Computed values

At the PBEsol level, NbHfB2 [R-3m] shows a C13 of 152.6 GPa, a C33 of 329.3 GPa, a C44 of 170.4 GPa, a ħω_p (directional average) of 6.065 eV, a Drude ħω_p (ab-plane component) of 6.129 eV and an intraband plasma frequency ω_p (E ∥ c) of 5.935 eV.

At the PBEsol level, MgGeN2 [I-42d] shows a C13 of 137.0 GPa, a C33 of 176.9 GPa, a C44 of 136.1 GPa, a ν_VRH of 0.284, a longitudinal sound velocity v_l (polycrystalline) of 7.720 km s⁻¹ and an isotropic aggregate V_S of 4.242 km s⁻¹.

According to PBEsol, Mo2Nb [I4/mmm] has a C13 of 154.0 GPa, a C33 of 422.8 GPa, a C44 of 86.36 GPa, a ħω_p (directional average) of 7.455 eV, a Drude ħω_p (ab-plane component) of 7.699 eV and an intraband plasma frequency ω_p (E ∥ c) of 6.940 eV.

At the PBEsol level, δ-WN [P-6m2] shows a C13 of 285.0 GPa, a C33 of 756.1 GPa, a C44 of 126.9 GPa, a ν_VRH of 0.308, a longitudinal sound velocity v_l (polycrystalline) of 6.317 km s⁻¹ and an isotropic aggregate V_S of 3.329 km s⁻¹.

At the PBEsol level, Nb2CuRu [P4/mmm] shows a C13 of 189.0 GPa, a C33 of 242.2 GPa, a C44 of 75.85 GPa, a ħω_p (directional average) of 5.003 eV, a Drude ħω_p (ab-plane component) of 5.533 eV and an intraband plasma frequency ω_p (E ∥ c) of 3.721 eV.

At the PBEsol level, GaAlP2 [P-4m2] (-1% biaxial strain in the (001) plane) shows a C13 of 66.17 GPa, a C33 of 140.2 GPa, a C44 of 62.68 GPa, a strain energy per atom of 1.919 meV atom⁻¹, a ν_VRH of 0.269 and a longitudinal sound velocity v_l (polycrystalline) of 6.889 km s⁻¹.

According to r2SCAN, AlCuTi [I4mm] has a C13 of 109.4 GPa, a C33 of 185.4 GPa, a C44 of 112.5 GPa, a ħω_p (directional average) of 3.947 eV, a Drude ħω_p (ab-plane component) of 3.618 eV and an intraband plasma frequency ω_p (E ∥ c) of 4.535 eV.

At the PBEsol level, MoSiC2 [R3m] shows a C13 of 121.2 GPa, a C33 of 434.3 GPa, a C44 of 73.38 GPa, a ħω_p (directional average) of 3.124 eV, a Drude ħω_p (ab-plane component) of 3.442 eV and an intraband plasma frequency ω_p (E ∥ c) of 2.362 eV.

At the PBEsol level, GaScAl2N4 [R-3m] shows a C13 of 86.05 GPa, a C33 of 549.0 GPa, a C44 of 147.4 GPa, a ν_VRH of 0.213, a longitudinal sound velocity v_l (polycrystalline) of 9.616 km s⁻¹ and an isotropic aggregate V_S of 5.804 km s⁻¹.

At the PBEsol level, ZnO (-0.75% biaxial strain in the (0001) plane) shows a C13 of 116.5 GPa, a C33 of 230.8 GPa, a C44 of 33.78 GPa, a strain energy per atom of 1.251 meV atom⁻¹, an avg. in-plane stress (+ = tension) of -1.575 GPa and a ν_VRH of 0.382. In the lab, unstrained ZnO (P63mc) shows a C13 of 105.1 GPa (single crystal), a C33 of 210.9 GPa (single crystal) and a C44 of 42.47 GPa. In the lab, unstrained ZnO (wurtzite, P63mc) shows a Poisson's ratio of 0.353 (single crystal, 298 K, Hill average from single-crystal constants, ultrasonic pulse).

According to PBEsol, AlYN2 [P3m1] has a C13 of 113.8 GPa, a C33 of 203.5 GPa, a C44 of 35.09 GPa, a ν_VRH of 0.361, a longitudinal sound velocity v_l (polycrystalline) of 6.773 km s⁻¹ and an isotropic aggregate V_S of 3.159 km s⁻¹.

At the PBE level, ScIn2N3 [P-3m1] shows a C13 of 85.64 GPa, a C33 of 333.8 GPa, a C44 of 81.86 GPa, a ν_VRH of 0.257, a longitudinal sound velocity v_l (polycrystalline) of 6.602 km s⁻¹ and an isotropic aggregate V_S of 3.773 km s⁻¹.

According to PBEsol, AlB2N2P [I-4m2] has a C13 of 136.1 GPa, a C33 of 396.7 GPa, a C44 of 200.7 GPa, a ν_VRH of 0.193, a theoretical Vickers hardness (H_v, empirical model) of 25.19 GPa and a longitudinal sound velocity v_l (polycrystalline) of 11.71 km s⁻¹.

According to PBEsol, B2PSb [R3m] (-1.5% uniaxial strain along [0001]) has a C13 of 49.88 GPa, a C33 of 336.3 GPa, a C44 of 101.5 GPa, a strain energy per atom of 3.270 meV atom⁻¹, a σ (uniaxial, tension positive) of -4.764 GPa and a ν_VRH of 0.178.

At the PBEsol level, MoZrC2 [P-6m2] shows a C13 of 163.1 GPa, a C33 of 590.5 GPa, a C44 of 116.3 GPa, a ν_VRH of 0.285, a longitudinal sound velocity v_l (polycrystalline) of 7.905 km s⁻¹ and an isotropic aggregate V_S of 4.336 km s⁻¹.

According to PBEsol, KInSe2 [I4/mcm] has a C13 of 8.62 GPa, a C33 of 75.71 GPa, a C44 of 10.13 GPa, a ν_VRH of 0.254, a longitudinal sound velocity v_l (polycrystalline) of 2.983 km s⁻¹ and an isotropic aggregate V_S of 1.714 km s⁻¹.

At the PBEsol level, D022 Al3Ta [I4/mmm] shows a C13 of 59.41 GPa, a C33 of 290.6 GPa, a C44 of 109.9 GPa, a ν_VRH of 0.188, a longitudinal sound velocity v_l (polycrystalline) of 6.398 km s⁻¹ and an isotropic aggregate V_S of 3.965 km s⁻¹.

At the rSCAN level, HfSiC2 [P3m1] shows a C13 of 128.9 GPa, a C33 of 261.6 GPa, a C44 of 51.42 GPa, a ν_VRH of 0.323, a longitudinal sound velocity v_l (polycrystalline) of 6.050 km s⁻¹ and an isotropic aggregate V_S of 3.094 km s⁻¹.

According to PBEsol, hcp Re [P6_3/mmc] (at 2 GPa) has a C13 of 249.8 GPa, a C33 of 727.1 GPa, a C44 of 173.8 GPa, a ν_VRH of 0.302, a longitudinal sound velocity v_l (polycrystalline) of 5.561 km s⁻¹ and an isotropic aggregate V_S of 2.963 km s⁻¹. Experimentally, Re (P63/mmc) at ambient pressure has a Poisson's ratio of 0.3. Experimentally, Re (hcp, P63/mmc) at ambient pressure has a C44 of 168.5 GPa (single crystal, lowest temperature with data), a longitudinal speed of sound of 5360 m/s, or 5.36 km/s (293 K) and a transverse speed of sound of 2930 m/s. Experimentally, Re (hexagonal, P63/mmc) at ambient pressure has a C13 of 207.8 GPa (single crystal, 298 K) and a C33 of 717 GPa (single crystal, 293 K, ultrasonic).

According to PBEsol, WMoCAl [P3m1] has a C13 of 138.3 GPa, a C33 of 424.1 GPa, a C44 of 175.0 GPa, a ħω_p (directional average) of 4.188 eV, a Drude ħω_p (ab-plane component) of 4.745 eV and an intraband plasma frequency ω_p (E ∥ c) of 2.756 eV.

At the PBEsol level, AlCuRu [I4mm] shows a C13 of 171.2 GPa, a C33 of 230.1 GPa, a C44 of 115.5 GPa, a ħω_p (directional average) of 4.780 eV, a Drude ħω_p (ab-plane component) of 5.054 eV and an intraband plasma frequency ω_p (E ∥ c) of 4.180 eV.

According to PBEsol, TiHfB2 [P4/mmm] has a C13 of 56.27 GPa, a C33 of 421.5 GPa, a C44 of 53.72 GPa, a ħω_p (directional average) of 6.917 eV, a Drude ħω_p (ab-plane component) of 6.882 eV and an intraband plasma frequency ω_p (E ∥ c) of 6.986 eV.

According to PBEsol, B3N2As [I-4m2] has a C13 of 134.4 GPa, a C33 of 520.5 GPa, a C44 of 250.2 GPa, a ν_VRH of 0.165, a theoretical Vickers hardness (H_v, empirical model) of 33.39 GPa and a longitudinal sound velocity v_l (polycrystalline) of 10.93 km s⁻¹.

According to PBEsol, hcp Ru [P63/mmc] (at 3 GPa) has a C13 of 202.5 GPa, a C33 of 727.1 GPa, a C44 of 211.7 GPa, a ν_VRH of 0.248, a longitudinal sound velocity v_l (polycrystalline) of 7.192 km s⁻¹ and an isotropic aggregate V_S of 4.165 km s⁻¹. In experiments on Ru (P63/mmc) at ambient pressure, the C33 is 640.5 GPa, the C44 is 189.1 GPa, the longitudinal speed of sound is 6530 m/s and the transverse speed of sound is 3668 m/s, or 3.668 km/s (polycrystal, 293 K). In experiments on Ru (hcp, P63/mmc) at ambient pressure, the C13 is 168.2 GPa (single crystal, 298 K) and the Poisson's ratio is 0.25 (298 K, annealed).

At the PBEsol level, Ru2CuAl [I-4m2] shows a C13 of 214.3 GPa, a C33 of 282.8 GPa, a C44 of 114.8 GPa, a ħω_p (directional average) of 4.158 eV, a Drude ħω_p (ab-plane component) of 4.279 eV and an intraband plasma frequency ω_p (E ∥ c) of 3.904 eV.

At the PBEsol level, Al2InP2As [P3m1] shows a C13 of 40.96 GPa, a C33 of 143.5 GPa, a C44 of 33.87 GPa, a ν_VRH of 0.280, a theoretical Vickers hardness (H_v, empirical model) of 5.812 GPa and a longitudinal sound velocity v_l (polycrystalline) of 5.832 km s⁻¹.

At the PBEsol level, hcp Hf shows a C13 of 74.27 GPa, a C33 of 205.7 GPa, a C44 of 51.33 GPa, a ν_VRH of 0.292, a longitudinal sound velocity v_l (polycrystalline) of 3.707 km s⁻¹ and an isotropic aggregate V_S of 2.010 km s⁻¹. In experiments on it, the C13 is 66.1 GPa (single crystal, 300 K), the C33 is 196.9 GPa (α, hcp, single crystal, 298 K, adiabatic), the C44 is 55.7 GPa (hexagonal, single crystal, 293 K), the Poisson's ratio is 0.28 (Voigt-Reuss-Hill average from elastic constants), the longitudinal speed of sound is 3.67 km/s (298 K) and the transverse speed of sound is 2000 m/s, or 2 km/s (hcp).

At the PBEsol level, hcp Mg [P63/mmc] shows a C13 of 21.66 GPa, a C33 of 69.37 GPa, a C44 of 19.08 GPa, a ν_VRH of 0.276, a longitudinal sound velocity v_l (polycrystalline) of 6.007 km s⁻¹ and an isotropic aggregate V_S of 3.344 km s⁻¹. Measurements on it find a C13 of 21.7 GPa (single crystal, 298 K, adiabatic, ultrasonic pulse), a C33 of 61.7 GPa (single crystal, 298 K, adiabatic, ultrasonic pulse), a C44 of 16.6 GPa (hexagonal, single crystal, 293 K, isothermal), a Poisson's ratio of 0.291, a longitudinal speed of sound of 5.77 km/s (polycrystal, 295 K) and a transverse speed of sound of 3050 m/s (298 K, annealed).

According to PBEsol, Lu [P63/mmc] has a C13 of 23.84 GPa, a C33 of 102.0 GPa, a C44 of 34.42 GPa, a ν_VRH of 0.216, a longitudinal sound velocity v_l (polycrystalline) of 3.052 km s⁻¹ and an isotropic aggregate V_S of 1.836 km s⁻¹. Measurements on it find a C13 of 28 GPa (single crystal), a C33 of 80.86 GPa (hcp, single crystal, 300 K), a C44 of 27.34 GPa (hcp, single crystal, 198 K), a Poisson's ratio of 0.261 (polycrystal, 295 K), a longitudinal speed of sound of 2.765 km/s (293 K) and a transverse speed of sound of 1.574 km/s (293 K).